Simulation summary

Calculations on the (010) surface of In3GaN4 in Cm (7.0 Å film) with PBEsol+D3(BJ) yield a calculated direct gap Eg,dir of 0.776 eV.

Calculations on Cd5S4Se in R3m with Stillinger-Weber (force field) yield a mean atomic volume of 25.4 Å³ per atom.

Calculations on the (001) surface of ramsdellite MnO2 in Pnma (4.6 Å film) with PET-OMat-S (machine-learned potential) (remark: not the ground state) yield a surface formation energy of 0.67 J m-2.

Calculations on the intermetallic Ag₂CuAl (100) surface in I4̄m2, no. 119 (7.7 Å film) with GGA-PBE (remark: doubtful: it includes the strain energy of another functional's geometry) yield a surface formation energy of 1.08 J m-2.

Calculations on Ti₂MoWC₂N₂ in Pm, no. 6 with GGA-PBE yield a density ρ of 8.626 g cm⁻³, an average nearest-neighbor distance of 2.169 Å, a mean nearest-neighbour (NN) distance of tungsten for a coordination number of 6 of 2.160 Å and a mean nearest-neighbour (NN) distance of molybdenum for a coordination number of 6 of 2.167 Å.

Calculations on Sb substituting for Nb in NbWS2Se2 in P3m1 (1 in 4) with DFT-LDA yield a density of states N(E) averaged over approximately EF ± 0.4 eV of 0.272 states/eV per atom.

Calculations on the Al₄P₂AsSb (112̄0) surface in R3m, no. 160 (8.0 Å film) with GGA-PBEsol yield an IP of 5.21 eV.

With HSE, we obtain for ZrSnS4 in P2/m a calculated Eg of 0.49 eV.

With r²SCAN, we obtain for an aluminum substitutional on lead in PbCdTe₂ (lead cadmium telluride) in R3̄m, no. 166 (25% Al) a density of states N(E) averaged over approximately EF ± 0.4 eV of 0.159 states/eV per atom.

Calculations on a sheet of β-MgCl2 in P-3m1 (4 layers) with PBE+D3(BJ) yield a cleavage energy of 0.21 J m-2.

With GGA-PBEsol, we obtain for the (100) surface of orthorhombic MgGeN2 in Pna21 (5.5 Å film) an IP of 4.98 eV.

With r²SCAN+rVV10, we obtain for AlBr3 in C2/m a mean atomic volume of 26.9 Å³ per atom. Experimentally, AlBr3 (P21/c) has a volume of 33.86 Å³/atom (diffraction).

With LDA+U, we obtain for a chromium substitutional on nickel in H₂NiO₂ in P3̄m1, no. 164 (1 in 9) (remark: doubtful: the moment doesn't fit the electron count, so bands are partly filled on this k-mesh) a net spin magnetisation per cell of 18.9 μB and a highest spin magnetic moment among all atomic sites of 3.170 μB.

With r²SCAN, we obtain for the Ta₂CSe (010) surface in Imm2, no. 44 (8.1 Å film) a work function of 4.58 eV.

With PET-OMat-S (machine-learned potential), we obtain for CrTaC₂ (chromium tantalum carbide) in P6̄, no. 174 a G_Hill of 100.2 GPa, a modulus of elasticity (Hill average) of 269.9 GPa, an elastic modulus C11 of 393.8 GPa, an elastic modulus C12 of 275.0 GPa, an elastic modulus C13 of 186.2 GPa and an elastic modulus C33 of 575.1 GPa.

With r²SCAN, we obtain for neutral interstitial rubidium in RbSn₂AsBr₂ in P6̄m2, no. 187 (24-atom cell, from the pure elements) an E_form of -1.20 eV.

Calculations on a (111) slab of CdH₂ (cadmium hydride) in Fm3̄m, no. 225 (17.5 Å film) with r²SCAN yield a calculated Eg of 0.00 eV.

Calculations on an ultrathin sheet of MgPbO₂ (magnesium lead oxide) in P4mm, no. 99 (4 layers) with DFT-LDA (remark: doubtful) yield an IP of 4.26 eV.

Calculations on Ti₂Si₃C₅ in P3m1, no. 156 with GGA-PBE yield a unit-cell parameter a of 3.181 Å and a cell length c of 13.19 Å.

Calculations on the (11-20) surface of CdPb in P-6m2 (10.2 Å film) with PW91 yield a work function of 3.53 eV.

Calculations on the cubic AlSb (110) surface (13.1 Å film) with vdW-DF-C09 yield an EA of 4.04 eV. In experiments on it, the electron affinity is 3.65 eV (single crystal, (110) face, photoelectric threshold minus gap).

With GGA-PBE, we obtain for the intermetallic W₂Mo (100) surface in C2/m, no. 12 (9.5 Å film) a calculated Eg of 0.00 eV.

With GGA-PBE, we obtain for the intermetallic AgAl₅ (100) surface in C2/m, no. 12 (7.1 Å film) a work function of 4.03 eV.

With GGA-PBEsol, we obtain for AgInTeSe in Pmm2, no. 25 a bulk modulus of 49 GPa.

Calculations on the (110) surface of HfSiO4 in I41/amd (4.7 Å film) with DFT-LDA (remark: doubtful: it includes the strain energy of another functional's geometry) yield a surface formation energy of 1.79 J m-2.

With rev-vdW-DF2, we obtain for Sb substituting for Te (site 2 of 3) in W2SeTe3 in P3m1 (1 in 12) a substitution energy E_sub of 1.09 eV.

With HSE, we obtain for B1 LiH a calculated direct gap Eg,dir of 4.000 eV.

With r²SCAN, we obtain for a bromine substitutional on tellurium in NiAs-type CrTe in P6₃/mmc, no. 194 (16.7% Br) a density of states N(E) averaged over approximately EF ± 0.4 eV of 0.389 states/eV per atom, a spin polarization near EF of 99.06 %, a net spin magnetisation per cell of 25 μB and a highest spin magnetic moment among all atomic sites of 3.925 μB.

Calculations on neutral interstitial silicon in diamond cubic Si (54-atom cell) with GGA-PBE (remark: doubtful) yield a net spin magnetisation per cell of 0.441 μB and a highest spin magnetic moment among all atomic sites of 0.048 μB.

Calculations on a chromium substitutional on tungsten in intermetallic WMo₂ in P3̄m1, no. 164 (25% Cr) with LAK yield a density of states N(E) averaged over approximately EF ± 0.4 eV of 0.562 states/eV per atom.

With PET-MAD-S 1.6 (machine-learned potential), we obtain for intermetallic TaNbRu₂ in P4/mmm, no. 123 a lowest optical phonon frequency at Γ (imaginary shown as negative) of 89.72 cm⁻¹.

With r²SCAN, we obtain for the In₃PAs₂ (010) surface in Imm2, no. 44 (19.0 Å film) (remark: doubtful: it includes the strain energy of another functional's geometry) a surface formation energy of 0.57 J m-2.